Calculated properties

With MACE-MPA-0 (machine-learned potential), we obtain for KHSO3 (P-1) a ΔHf of -1.57 eV/atom.
Calculations on InB3N3P (Amm2) with r2SCAN meta-GGA yield an optical extinction coefficient at a wavelength of 589 nm of 1.484, a refractive index at 193 nm of 1.234 and an optical extinction coefficient at a wavelength of 193 nm of 1.223.
With WC, we obtain for Sr2RuCuZn6 (C2/m) a ΔHf of -0.09 eV/atom.
Calculations on PbWS2Se2 (P-3m1, No. 164) with DFT-LDA yield a ΔHf of -0.15 eV/atom.
With r2SCAN meta-GGA, we obtain for W2Si3C5 (Imm2, No. 44) (+3% uniaxial deformation along [010]) (remark: doubtful: the cells may differ in a second way, such as a distortion that only some of them made, so their differences needn't come from the stated change) a V/N of 11.4 Å^3/atom.
Calculations on SrCa2MoN4 (Pmn2_1, No. 31) with HSE06 hybrid DFT yield a V/N of 17.4 Å^3/atom.
Calculations on Co3Pt3Cu (Cm) (+4.5% shear strain between [001] and [010]) with EAM (force field) yield an E_strain of 6.767 meV atom⁻¹ and a τ of 3.849 GPa.
With DFT-LDA, we obtain for NiPtBi3 (P21/m) (+1.5% uniaxial strain along [001]) a mean density of states in a window of roughly ±0.2 eV centred on EF of 0.491 states/eV per atom.
Calculations on a sheet of NbSnSe4 (+1% biaxial strain in its plane) with DFT-LDA yield an E_vac − EF of 5.73 eV.
With PET-MAD-S 1.6 (machine-learned potential), we obtain for PbSiAs2 (I-42d) (remark: without LO-TO splitting) a top zone-centre optical mode of 397 cm-1.
Calculations on KLiZnO2 (C2/m, No. 12) with r2SCAN meta-GGA yield a calculated minimum direct band gap of 2.872 eV.
Calculations on ordered Ba0.75Ca0.25O (Cmmm, No. 65) with DFT-LDA (remark: doubtful: it includes the strain energy of another functional's geometry) yield a ΔHf of -2.85 eV/atom.
Calculations on Mg2Sn2S3Se (R-3m, No. 166) with MS0 yield a V/N of 21.7 Å^3/atom.
Calculations on Li2HgSiSe3Te (Cc, No. 9) with r2SCAN meta-GGA yield a ΔHf of -0.76 eV/atom.
Calculations on W6InSn (Pm-3) with SevenNet-l3i5 (machine-learned potential) yield a longitudinal wave speed cL in a polycrystal of 4.191 km s⁻¹, a transverse sound velocity vt of the polycrystalline aggregate of 1.924 km s⁻¹ and an elastic-constant Debye temperature TD of 250.8 K.
Calculations on Mn13Co2 (C2/m, No. 12) with PET-OMat-S (machine-learned potential) yield a GH of 85.92 GPa, a Young's modulus (Voigt–Reuss–Hill average) of 201.0 GPa, a VRH Poisson's ratio of 0.170, a longitudinal wave speed cL in a polycrystal of 5.108 km s⁻¹, a transverse sound velocity vt of the polycrystalline aggregate of 3.221 km s⁻¹ and an elastic-constant Debye temperature TD of 472.8 K.
With SevenNet-0 (machine-learned potential), we obtain for CrAl2Mo2C5 (R3m, No. 160) a ΔHf of 0.13 eV/atom.
With DFT-LDA, we obtain for Cu3Sn4 (P-3m1, No. 164) a mean density of states in a window of roughly ±0.2 eV centred on EF of 0.354 states/eV per atom.
Calculations on Hf2Co (I4/mcm) with SevenNet-0 (machine-learned potential) yield a bulk elastic modulus of 117 GPa.
With optB88-vdW, we obtain for D03 triiron aluminide a magnetic moment per atom of 1.47 Bohr magnetons per atom. Experiment gives Fe3Al (Fm-3m) a saturation moment per atom of 1.3 μB.
Calculations on B5AlP5As (P3m1) with DFT-LDA (remark: doubtful: it includes the strain energy of another functional's geometry) yield a ΔHf of -0.24 eV/atom.
Calculations on CoPt2Cu (P4/mmm) with EAM (force field) (remark: without LO-TO splitting) yield a top zone-centre optical mode of 245 cm-1.
With r2SCAN meta-GGA, we obtain for Ba2BiTaO6 (Amm2, No. 38) a lattice constant a of 8.327 Å, a cell parameter along the b axis of 6.335 Å, a unit-cell parameter c of 6.409 Å, a theoretical density of 7.471 g/cm³ and a mean NN distance of 2.147 Å.
Calculations on Ga3Al5N7As (R3m, No. 160) with DFT (PBEsol) yield a ΔHf of -0.89 eV/atom.
Calculations on cobalt sulfarsenide (Pmn2_1, No. 31) (Pmn2₁ symmetry before optimization) with PET-OMat-S (machine-learned potential) yield an energy per atom referenced to the Pca21 structure of 9.96 meV atom⁻¹.
Calculations on In3TiSn2O6 (C2/m) (C2/m order with 56% unlike pairs) with HSE06 hybrid DFT (remark: doubtful: it includes the strain energy of another functional's geometry) yield a ΔHf of -1.37 eV/atom.
With DFT-LDA, we obtain for Sb2AsTe (C2/m, No. 12) (+1.5% shear deformation between [010] and [100]) a mean density of states in a window of roughly ±0.4 eV centred on EF of 0.578 states/eV per atom.
Calculations on LuIrAl (P-62m) (-3.6% biaxial strain in the (0001) plane, other dimensions held) with PET-OMAD-S (machine-learned potential) yield an E_strain of 42.53 meV atom⁻¹ and a mean in-plane stress σ∥ (positive = tensile) of -11.54 GPa.
Calculations on lead zirconate (Amm2, No. 38) with optB88-vdW yield a V/N of 14.8 Å^3/atom. Measurements on it find a volume of 14.36 Å³/atom (diffraction).
With SCAN, we obtain for Sn2ZrPbO6 (P4mm, No. 99) an electron band mass of 0.36 m₀.
With MS0, we obtain for C14H8N2Se3 (Pca2_1, No. 29) a directional harmonic mean hole mass ⟨1/mh*⟩⁻¹ of 4.392 m₀.
Calculations on CuAlBr4 (I-4) (on the lattice of CuGaBr4) with DFT (PBEsol) yield a bulk elastic modulus of 8 GPa.